DFT results

HSE06 run on In₂GeTe in I4̄2d, +1.6% isotropic strain within the (001) plane finished: computed bandgap energy = 0.32 eV
r²SCAN+rVV10 run on Fe₂Co in P3̄m1, ε_biax = +3% in the (0001) plane, all other strains zero finished: computed bandgap energy = 0.00 eV
HSE06+D3(BJ) run on CoAsO₄ in C2/m finished: computed bandgap energy = 4.28 eV
HSE06 run on ZnAu₂F₈ in C2/m finished: computed bandgap energy = 3.53 eV
BEEF-vdW run on InGa₃Bi₄S₄ in P1 finished: computed bandgap energy = 0.41 eV
r2SCAN run on RuCuP in F-43m finished: computed bandgap energy = 0.00 eV
DD-r²SCANH run on delafossite LaCuO2 in R-3m finished: computed bandgap energy = 4.50 eV
HISS run on Sr₂Cr₃As₂O₂ in I4̄m2 finished: computed bandgap energy = 0.00 eV
HSE12 run on RuIr3 in Pmmm finished: computed bandgap energy = 0.00 eV
HSE06 run on SiB in R3m, constrained to the AlB lattice finished: computed bandgap energy = 0.00 eV
LDA run on cinnabar-type HgSe, constrained to the CdSe lattice finished: computed bandgap energy = 0.65 eV [measured: unstrained HgSe (F-43m): band gap = 0.0 eV (zero-gap material)]
PBEsol run on Sn₂SiGe₂ in Imm2 finished: computed bandgap energy = 0.00 eV
vdW-DF-cx run on Ir6Cu3Mg2Zn in Cmm2 finished: computed bandgap energy = 0.00 eV
HSEsol run on GaAl₂N₃ in Immm, ε_biax = +1.5% in the (010) plane, all other strains zero finished: computed bandgap energy = 3.81 eV [measured: GaAl2N3 (alloy, P63mc): band gap = 4.87 eV (film, optical transmittance and reflectance)]
PBEsol run on NaH₂N in Pmmn finished: computed bandgap energy = 1.95 eV
HSE06 run on Ca₃Sn₂PbTe₆ in C2/m, -0.5% isotropic strain within the (001) plane finished: computed bandgap energy = 0.73 eV